Simulation summary

Q: What does PET-MAD-S 1.6+D3(BJ) (machine-learned potential) give for HgGa4As4Se (space group R3m) (uniaxial ε_[1-100] = +3.6%, ε⊥ = 0)?
A: The strain-induced change in total energy is 9.995 meV per atom and the uniaxial stress σ (positive in tension) is 3.696 GPa.

Task: estimate the SevenNet-0 (machine-learned potential) result for Ca2LaNbO6 (space group C2/m).
Answer: lowest optical phonon frequency at Γ (imaginary shown as negative) 38.87 cm⁻¹

Task: estimate the r²SCAN result for CrPd2Cu (space group Fmmm).
Answer: E_form -0.14 eV atom⁻¹

Task: estimate the LDA result for C2Cl3N (space group P21/c) (at 1.5 GPa).
Answer: average electron effective mass 1.25 mₑ

Q: What does r²SCAN give for Lu5Se4P (space group I4/mmm)?
A: The volumetric mass density is 9.247 g/cm3, the mean distance to the closest neighbouring atom is 2.737 Å, the a-axis length is 3.916 Å, the c lattice constant is 28.61 Å and the mean bond length between the P site and its 6 nearest neighbours is 2.714 Å.

Q: What does r²SCAN give for La2Ni2SnSiP2 (space group P4mm)?
A: The average DOS within approximately ±0.2 eV of the Fermi level is 0.531 states/eV per atom, the Hill shear modulus is 36.63 GPa, the polycrystalline Young's modulus (Hill) is 95.51 GPa, the elastic stiffness constant C11 is 146.5 GPa, the elastic stiffness constant C12 is 66.69 GPa and the elastic stiffness constant C13 is 46.56 GPa.

Q: What does rVV10 give for ZrTiSe4 (space group P2/m) (ε_biax = -1% in the (001) plane)?
A: The atomic volume is 23.8 Å3/atom.
In the lab, unstrained ZrTiSe4 (P2/m) shows a volume of 23.13 Å³/atom (diffraction).

Task: estimate the r²SCAN result for RhPtNiGa (space group F-43m).
Answer: E_form -0.41 eV atom⁻¹